Calculated properties

At the r2SCAN level, ordered Sn1.5Si0.5Pb3 (R3m) (remark: without LO-TO splitting) shows a highest-frequency Γ mode without LO–TO splitting of 258 cm^-1.
At the PET-OMat-S (machine-learned potential) level, Ni4SiAs3 (P-6m2) shows an E_f of -0.30 eV per atom.
At the HSE06 level, ordered Sn2.5Si0.5C (R3m) shows a computed bandgap of 0.00 eV.
According to PBEsol, RbK2LuBr6 (R3) has a compression modulus of 14 GPa.
At the LDA (VWN) level, Mg3Cu2Ag3 (P-62m) shows a D(E) averaged from about 0.2 eV below to about 0.2 eV above E_F of 0.328 states/eV per atom.
At the PET-OMAD-S (machine-learned potential) level, TaRhPt (Imm2) shows a lowest q = 0 optical phonon frequency ν_opt (minus sign if imaginary) of 103.3 cm^-1.
At the PBEsol level, PbMgSSe (C2/m) (remark: doubtful) shows a mean electronic dielectric constant ε_∞ of 10.23, a mean phonon thermal conductivity κ_ph at a temperature of 300 K of 1.493 W/(m K), an isotopically pure lattice thermal conductivity κ_pure at 300 K, averaged over x, y and z of 1.499 W/(m K) and a mean long-wavelength refractive index of 3.199.
At the HSE06 level, Cs3ClBr2 (P-3m1) shows a unit-cell parameter a of 5.121 Å, a c-axis lattice parameter of 12.57 Å, a calculated density of 3.456 g cm⁻³ and a mean NN distance of 3.606 Å.
According to PBEsol, CaAlF6 (Fm-3m) (remark: without LO-TO splitting) has a highest-frequency Γ mode without LO–TO splitting of 581 cm^-1.
At the r2SCAN level, La2YLuO6 (P-6m2) shows a hole effective mass m_h* harmonically averaged over directions of 1.707 m0, a max. Γ phonon freq. (computed cell) of 625.0 cm^-1 and a mixing energy relative to LaYO3 and LaLuO3 in the P-6m2 structure of 1.987 meV/atom.
At the r2SCAN level, TiHfNiAu (P4mm) shows a (ρλ)_ab of 11.40 10⁻¹⁶ Ω m² and a ρλ figure of merit for c-axis transport of 19.03 10⁻¹⁶ Ω m².
At the MACE-MPA-0 (machine-learned potential) level, Ti3V3C5N (P4/mmm) shows a Hill-averaged shear modulus G_H of 189.3 GPa, a Young's modulus E in the Hill approximation of 468.8 GPa, an elastic stiffness constant C11 of 545.7 GPa, an elastic stiffness constant C12 of 230.2 GPa, an elastic stiffness constant C13 of 124.1 GPa and an elastic stiffness constant C33 of 640.3 GPa.
Measurements on LiAlSe2 (Pna21) find a band gap of 3.6 eV (powder, optical band gap). At the HSE06 level, LiAlSe2 (I-42d) shows a computed bandgap of 3.97 eV.
In the lab, unstrained TiO2 (rutile, P42/mnm) shows a highest zone-centre phonon of 826 cm⁻¹ (single crystal, B2g mode). At the PBEsol level, ramsdellite TiO2 (Pnma) (-1.2% biaxial strain in the (100) plane) (remark: without LO-TO splitting) shows a highest-frequency Γ mode without LO–TO splitting of 846 cm^-1.
According to r2SCAN, Si2GeSn (R-3m) has a volume per atom of 24.3 Å³ per atom.
According to LDA, TiZn2Al (P4/mmm) has a D(E) averaged from about 0.2 eV below to about 0.2 eV above E_F of 0.387 states/eV per atom and an avg. Fermi velocity v_F of 5.065 10⁵ m/s.
According to r2SCAN, Ti2WAl5 (Pmm2) has a λ_ep of 0.496 and a conduction-electron mean free path at 300 K of 5.006 nm.
According to PBEsol, VW2CN2 (Amm2) has an E_f of -0.55 eV per atom.
At the PET-OMat-S (machine-learned potential) level, ZnTlAlS3Te (P1) shows a Hill-averaged shear modulus G_H of 19.03 GPa, a Young's modulus E in the Hill approximation of 48.10 GPa, a max. Γ phonon freq. (computed cell) of 405.4 cm^-1, a Hill-averaged Poisson ratio of 0.264, a polycrystalline longitudinal sound velocity of 3.536 km/s and a transverse acoustic velocity v_T in polycrystalline form of 2.003 km/s.
At the PBEsol0 level, BaMg2SbBi (P3m1) (using the SrMg2SbBi cell parameters) shows a computed bandgap of 1.80 eV.
According to SCAN, NaAlPb2O6 (R3) has an E_f of -1.70 eV per atom.
At the r2SCAN+D4 level, ordered K0.75Rb0.25Cl (Cmmm) shows a static dielectric constant of 4.8.
According to PBEsol, AgCu2PS4 (Pmn21) (+1.6% biaxial strain parallel to (001)) (remark: without LO-TO splitting) has a highest-frequency Γ mode without LO–TO splitting of 483 cm^-1.
At the PBEsol level, Li2TlSbO4 (I-42m) shows an elastic stiffness constant C13 of 40.87 GPa, an elastic stiffness constant C33 of 61.44 GPa, an elastic stiffness constant C44 of 7.16 GPa, a Hill-averaged Poisson ratio of 0.386, a polycrystalline longitudinal sound velocity of 3.475 km/s and a transverse acoustic velocity v_T in polycrystalline form of 1.499 km/s.
According to PBEsol, AgCuHgSiSe4 (I-4) has a lowest q = 0 optical phonon frequency ν_opt (minus sign if imaginary) of 24.81 cm^-1.
At the PBEsol level, VPtGa2 (P4/mmm) shows a compression modulus of 180 GPa.
At the optB88-vdW level, W3Te5Se (Cm) shows a computed minimum direct band gap of 0.887 eV.
According to MACE-MPA-0 (machine-learned potential), CuIn2AsSe2 (I-4m2) has a volume per atom of 26.9 Å³ per atom.
At the PBEsol level, KRhS2 (P-3m1) shows an elastic Debye temperature θ_D of 362.3 K.
According to PET-OMat-S (machine-learned potential), TaCrMn (Imma) (remark: without LO-TO splitting) has a highest-frequency Γ mode without LO–TO splitting of 359 cm^-1.
At the HSE06 level, NaCrTiS4 (Cm) (pressurized to 2.5 GPa) shows a lowest q = 0 optical phonon frequency ν_opt (minus sign if imaginary) of 73.73 cm^-1.
At the PBEsol level, InGa3N3Sb (P3m1) (remark: without LO-TO splitting) shows a highest-frequency Γ mode without LO–TO splitting of 663 cm^-1.